{"compound": "ScSe4", "space_group": "P4/mcc", "method": "MACE-MPA-0 (machine-learned potential)", "remark": "without LO-TO splitting", "maximum zone-center phonon frequency (no LO-TO splitting) [cm⁻¹]": 265}
{"compound": "LiCN", "space_group": "Pnma", "system": "under +2.4% shear between [001] and [010]", "method": "HSE06", "me* [m_e]": 1.33}
{"compound": "ZnPtBi2O8", "space_group": "P2/m", "method": "PET-OMat-S (machine-learned potential)", "Voigt–Reuss–Hill shear modulus [GPa]": 60.40, "isotropic Young's modulus in the Voigt–Reuss–Hill (VRH) scheme [GPa]": 157.2, "νH": 0.302, "aggregate compressional wave velocity VP [km/s]": 4.967, "polycrystalline shear wave velocity [km/s]": 2.648, "Debye temperature derived from elastic moduli [K]": 375.0}
{"compound": "PbSn4Te5", "space_group": "R-3m", "method": "PET-MAD-S 1.6 (machine-learned potential)", "formation energy [eV per atom]": -0.33}
{"compound": "AlB2-type CrB2", "space_group": "P6/mmm", "system": "(0001)-plane biaxial strain: +3%, cell clamped out of plane", "method": "PET-OMat-S (machine-learned potential)", "remark": "without LO-TO splitting", "maximum zone-center phonon frequency (no LO-TO splitting) [cm⁻¹]": 797}
{"compound": "HfFe4Pd", "space_group": "F-43m", "method": "PET-OMat-S (machine-learned potential)", "Voigt–Reuss–Hill shear modulus [GPa]": 77.71, "isotropic Young's modulus in the Voigt–Reuss–Hill (VRH) scheme [GPa]": 194.0, "stiffness matrix element C11 [GPa]": 222.7, "stiffness matrix element C12 [GPa]": 81.15, "stiffness matrix element C44 [GPa]": 82.69, "νH": 0.248}
{"compound": "Lu2ZnNi2", "space_group": "Immm", "system": "ε = -4.5% along [100], all other strain components zero", "method": "r2SCAN", "theoretical E_gap [eV]": 0.00}
{"compound": "1T-TiSe2", "system": "uniaxial [11-20] strain of +0.75%", "method": "r2SCAN+rVV10", "theoretical E_gap [eV]": 0.00, "experiment": "unstrained TiSe2 (1T, normal state (1x1x1), P-3m1): band gap = 0.08 eV (300 K, ARPES)"}